Task: estimate the sX-LDA result for B3Al2P4As in R3m.
Answer: calculated E_gap 0.00 eV

Task: estimate the r2SCAN+rVV10 result for Ta2V2WMo in P4mm.
Answer: volume per atom 15.5 Å3/atom

Q: What does HSEsol give for KGaC in P63/mmc?
A: The calculated E_gap is 0.73 eV.

Q: What does SevenNet-0 (machine-learned potential) give for Ta2Nb2GeSi in P4mm?
A: The lowest q = 0 optical phonon frequency ν_opt (minus sign if imaginary) is 77.48 1/cm.

Task: estimate the DFT-PBEsol result for Ca3MgSe4 in Imm2.
Answer: average electron effective mass 0.27 m0

Q: What does PET-OMat-S (machine-learned potential) give for Nb3VAu3 in P-6m2 (remark: not the ground state)?
A: The formation energy from the elements is 0.14 eV per atom.

Task: estimate the DFT-r2SCAN result for CsHgBiF6 in P312.
Answer: cell length a 6.269 Å, ρ_calc 5.217 g cm⁻³ and average nearest-neighbour interatomic distance 2.360 Å

Q: What does DFT-r2SCAN give for MgMoRu2 in P4/mmm?
A: The calculated E_gap is 0.00 eV.

Task: estimate the DFT-r2SCAN result for NaIrSe2 in P-3m1.
Answer: average electron effective mass 0.32 m0

Q: What does DD-RSH-CAM+SOC give for Sr2InSbO6 in C2/m?
A: The calculated E_gap is 5.08 eV.
Measurements on Sr2InSbO6 (P21/c) find an optical gap of 4.0 eV (roughly, leaving aside a weak absorption at lower energies, at room temperature, by diffuse reflectance, on a powder).

Q: What does DFT-HSE06 give for BaMgPd2In2 in P-3m1?
A: The incompressibility is 51 GPa.

Task: estimate the r2SCAN+D3(BJ)-ATM result for Rb2PdF3Cl in Amm2.
Answer: calculated minimum direct band gap 2.010 eV